r2SCAN predicts that Ga2TeSSe (space group Cc) has a V/N of 28.9 Å3/atom.
rev-vdW-DF2 predicts that δ-hafnium mononitride has a V/N of 11.5 Å3/atom. Measurements on it find a volume of 11.53 Å³/atom (diffraction).
PET-OMAD-S (machine-learned potential) predicts that Mg2Ag2AsP (space group P4mm) (3:3 superlattice) has a V/N of 17.9 Å3/atom.
r2SCAN predicts that Ti6GeSb (space group C2/m) (2:2 superlattice) has a V/N of 16.8 Å3/atom.
SevenNet-0 (machine-learned potential) predicts that BaNi2Ga (space group R-3m) has a V/N of 21.9 Å3/atom.
HSE06 gives FrCdAs (space group P-6m2) a V/N of 36.6 Å3/atom.
rev-vdW-DF2 gives α-tantalum hemicarbide (space group P-3m1) a V/N of 13.7 Å3/atom. In experiments on it, the volume is 13.77 Å³/atom (293 K, diffraction).
HSE06 predicts that BaSrSn2N4 (space group I-4) (1:1 superlattice) has a V/N of 17.7 Å3/atom.
r2SCAN gives SrCaMo2O8 (space group P-1) (2:2 superlattice) a V/N of 13.8 Å3/atom.
LDA gives InSeH (space group Pm) (remark: doubtful: it relaxed to a cell whose proportions differ from the given one's by over 8%) a V/N of 22.5 Å3/atom.
HSE06 gives LaNiSnN (space group P4/nmm) a V/N of 18.0 Å3/atom.
BEEF-vdW predicts that Zr3Ta3Al2 (space group R32) has a V/N of 19.3 Å3/atom.
MACE-MPA-0 (machine-learned potential) predicts that BaSrO4 (space group C2/m) (1 + 1 superlattice) has a V/N of 16.1 Å3/atom.
PET-MAD-S 1.6 (machine-learned potential) predicts that HfV3 (space group P4/nmm) has a V/N of 15.6 Å3/atom.
PBEsol gives MnCo3 (space group P4/mmm) a V/N of 11.1 Å3/atom.
PBEsol gives AuAlS2 (space group P3m1) a V/N of 17.7 Å3/atom.
PBEsol gives Pt4CoNi (space group P4/nmm) (2:2 superlattice) a V/N of 13.6 Å3/atom.
r2SCAN predicts that Nb3Si (space group Pmmn) has a V/N of 16.7 Å3/atom. As measured, Nb3Si (Pm-3m) has a volume of 18.79 Å³/atom (diffraction).
HSE06 gives BaMgPH (space group P3m1) a V/N of 21.1 Å3/atom.
r2SCAN predicts that CuAgO3 (space group C2) (1:1 superlattice) has a V/N of 11.2 Å3/atom.
HSE06 gives PdPtSi (space group P4/nmm) a V/N of 14.9 Å3/atom.
PBEsol predicts that Cr2Ru3Rh3Zn4 (space group Pmmm) (2:2 superlattice) has a V/N of 13.0 Å3/atom.
Stillinger-Weber (force field) gives ordered CdSe0.5S0.5 (space group P3m1) (3:3 superlattice) a V/N of 26.2 Å3/atom.
HSE06 gives CsAuS2 (space group P4/mbm) a V/N of 30.0 Å3/atom.